First-principles data

At the r2SCAN and r2SCAN+rVV10 level, CdZn3Se4 in #38 (remark: signs depend on the cell's orientation) shows an electrons' part of the Pockels coefficient (r42) of -2.37 pm/V, an electrons' part of the Pockels coefficient (r23) of -2.37 pm/V, an electrons' part of the Pockels coefficient (r51) of 2.15 pm/V, an electrons' part of the Pockels coefficient (r13) of 2.16 pm/V and an electrons' part of the Pockels coefficient (r33) of -0.20 pm/V.
At the r2SCAN with spin–orbit coupling level, electrons in AgBiCr4O14 in I4 (remark: The electrons are so heavy that they may hop rather than move in bands, which the calculation assumes) shows a highest power factor over relaxation time (300 K) of 4.5 ×10¹⁰ W/(m K² s), a highest power factor over relaxation time (600 K) of 5.5 ×10¹⁰ W/(m K² s) and a highest power factor over relaxation time (900 K) of 6.0 ×10¹⁰ W/(m K² s).
According to r2SCAN, α-magnesium pyrovanadate in #14 has a volume of 11.7 Å³ per atom. In experiments on Mg2V2O7 (P21/c), the volume is 11.74 Å³/atom (diffraction).
At the r2SCAN level, Ba4PtTi2O10 in #64 shows a highest mode slope of 8.0 cm-1/GPa, a highest mode Gruneisen parameter of 1.01, a least Gruneisen parameter of modes from 50 cm-1 of 0.33 and a bulk modulus of 102 GPa.
According to r2SCAN, Zr(HPO4)2 in I41cd has a mean on site force constant (Zr) of 415 N/m, a mean on site force constant (H) of 270 N/m, a mean on site force constant (P) of 1050 N/m and a mean on site force constant (O) of 401 N/m.
According to HSE06 with spin–orbit coupling, electrons in BaZnPF in P4/nmm has a highest power factor over relaxation time (300 K) of 4.2 ×10¹⁰ W/(m K² s), a highest power factor over relaxation time (600 K) of 10 ×10¹⁰ W/(m K² s) and a highest power factor over relaxation time (900 K) of 16 ×10¹⁰ W/(m K² s).
According to r2SCAN, half-Heusler ZrNiGe in #216 (at a temperature of 600 K) has a lattice thermal conductivity of 10 W/(m K), an isotopically pure lattice thermal conductivity of 11 W/(m K), a lattice thermal conductivity in 100 nm grains of 7.6 W/(m K), a lattice thermal diffusivity of 4.1 mm²/s, an isochoric heat capacity of 2.43 MJ/(m³ K) and a heat capacity weighted anharmonic linewidth percent of frequency of 0.98.
According to r2SCAN+U and HSE06, Zn2TaMoO6 in P21/m has an electronic permittivity of 5.23, an ionic permittivity of 71.2, a refractive index of 2.29, a birefringence of 0.132, a reflectance below the gap of 0.153 and an electronic polarisability of 15.3 Å³ per formula unit.
According to r2SCAN with spin–orbit coupling, AuCl in I41/amd has a undoped conductivity over relaxation time (a, 900 K) of 0.00049 ×10¹⁸ per Ω m s and a undoped conductivity over relaxation time (c, 900 K) of 0.00076 ×10¹⁸ per Ω m s.
At the r2SCAN level, NaBrO3 in P213 shows an elastic constant (C11) of 62.5 GPa, an elastic constant (C12) of 17.6 GPa and an elastic constant (C44) of 16.7 GPa. Experiment gives NaBrO3 (P213) a C11 of 54.5 GPa (cubic, single crystal, 298 K), a C12 of 16.28 GPa (single crystal) and a C44 of 15 GPa (cubic, single crystal, 298 K).
According to r2SCAN, Pr2Zr2O7 in Fd-3m has a volume of 14.2 Å³ per atom.
At the r2SCAN level, calcium pyroniobate in #36 shows a powder d of 4.97 pm/V, a largest d with pump and harmonic polarised alike of 7.71 pm/V and a Miller ratio of 0.128 pm/V.
At the r2SCAN level, SmPtSn in #189 shows a phonon energy below which half of the resistivity at 77 K lies of 9.9 meV.
According to r2SCAN, Ca4OCl6 in P63mc has a rms displacement at 298 K (Ca, c) of 0.111 Å, a rms displacement at 298 K (Ca, perpendicular to c) of 0.123 Å, a rms displacement at 298 K (O, c) of 0.098 Å, a rms displacement at 298 K (O, perpendicular to c) of 0.098 Å, a rms displacement at 298 K (Cl, c) of 0.124 Å and a rms displacement at 298 K (Cl, perpendicular to c) of 0.124 Å.
According to r2SCAN, Y2Be2SiO7 in P-421m has a refractive indices for light polarised (across c) of 1.853 and a refractive indices for light polarised (along c) of 1.816.
According to r2SCAN, YCu3(OH)6Cl3 in P-3m1 has a net moment of 0.00 μB per atom.
According to r2SCAN, CsYMo2O8 in #13 has an electronic permittivity of 3.43, an ionic permittivity of 6.92, a refractive index of 1.85, a birefringence of 0.062, a reflectance below the gap of 0.089 and an electronic polarisability of 20.8 Å³ per formula unit.
At the r2SCAN level, Na3Ga(HPO4)(PO4)(OH) in C2/m shows a highest phonon frequency of 3761 cm-1, a highest longitudinal phonon frequency at gamma of 3761 cm-1, a mean phonon frequency of 580 cm-1, a Debye temperature of the mean phonon frequency of 1113 K, a widest phonon gap of 1581 cm-1 and a zero point energy of 107.9 meV/atom.
At the r2SCAN level, NaBaScSi2O7 in #11 shows a nearest neighbours (Si–O) of 1.61 Å, a nearest neighbours (Sc–O) of 2.03 Å, a nearest neighbours (Na–O) of 2.42 Å and a nearest neighbours (Ba–O) of 2.83 Å.
At the r2SCAN level, scandium aluminate perovskite shows a specific heat at 300 K of 0.737 J/(g K).
According to r2SCAN, LaCrO4(OH) in #14 has a highest phonon frequency of 3719 cm-1, a mean phonon frequency of 532 cm-1, a Debye temperature of the mean phonon frequency of 1021 K, a widest phonon gap of 2678 cm-1, a zero point energy of 99.0 meV/atom and an isochoric specific heat at 298 K of 0.513 J/(g K).
According to r2SCAN with spin–orbit coupling, mobile electrons in alpha-hafnium oxide phosphate has a highest power factor over relaxation time (300 K) of 9.4 ×10¹⁰ W/(m K² s), a highest power factor over relaxation time (600 K) of 12 ×10¹⁰ W/(m K² s) and a highest power factor over relaxation time (900 K) of 14 ×10¹⁰ W/(m K² s).
According to r2SCAN+rVV10, Sr3Te2S in #139 (at a temperature of 300 K) has a median free path (heat carriers) of 24 nm, a median speed (heat carriers) of 2.0 km/s and a median lifetime (heat carriers) of 10 ps.
According to r2SCAN, Cu3VO6 in #36 has an energy above hull of 64 meV/atom, a cohesive energy of 4.63 eV/atom and a density of 4.50 g/cm³.
According to r2SCAN, B2 RuGa has a highest phonon frequency of 260 cm-1, a mean phonon frequency of 167 cm-1, a Debye temperature of the mean phonon frequency of 320 K, a widest phonon gap of 0 cm-1, a zero point energy of 31.1 meV/atom and an isochoric specific heat at 298 K of 0.275 J/(g K).
According to r2SCAN+U, Ta2VO6 in #12 has a rms displacement along one axis at 298 K (Ta) of 0.060 Å, a rms displacement along one axis at 298 K (V) of 0.079 Å and a rms displacement along one axis at 298 K (O) of 0.086 Å.
At the r2SCAN level, olivine-type Mg2SnS4 shows a highest polar longitudinal frequency of 421 cm-1.
According to r2SCAN+rVV10, Ba2BeP2 in #72 has an isochoric specific heat at 298 K of 0.327 J/(g K).
According to r2SCAN, SrScPO in #26 (remark: signs depend on the cell's orientation) has an electrons' part of the Pockels coefficient (r33) of 4.18 pm/V, an electrons' part of the Pockels coefficient (r42) of 0.81 pm/V, an electrons' part of the Pockels coefficient (r23) of 0.85 pm/V, an electrons' part of the Pockels coefficient (r13) of -0.01 pm/V and an electrons' part of the Pockels coefficient (r51) of -0.01 pm/V.
According to r2SCAN+rVV10, TlSmTe2 in R-3m has a vibrational free energy (50 K) of 13 meV/atom, a vibrational free energy (100 K) of 3 meV/atom, a vibrational free energy (200 K) of -32 meV/atom, a vibrational free energy (298 K) of -80 meV/atom, a vibrational free energy (600 K) of -270 meV/atom and a vibrational free energy (1000 K) of -582 meV/atom.
At the r2SCAN with spin–orbit coupling level, mobile electrons in T2-MgAl2C2 shows a Seebeck coefficient at 600 K (doping 1e+18 per cm³) of -619 μV/K, a Seebeck coefficient at 600 K (doping 1e+19 per cm³) of -421 μV/K, a Seebeck coefficient at 600 K (doping 1e+20 per cm³) of -230 μV/K and a Seebeck coefficient at 600 K (doping 1e+21 per cm³) of -81 μV/K.
According to r2SCAN+rVV10 and r2SCAN, chalcopyrite MgSnSb2 (remark: signs depend on the cell's orientation) has a piezoelectric strain coefficient (d14) of 1.7 pC/N and a piezoelectric strain coefficient (d36) of -0.6 pC/N.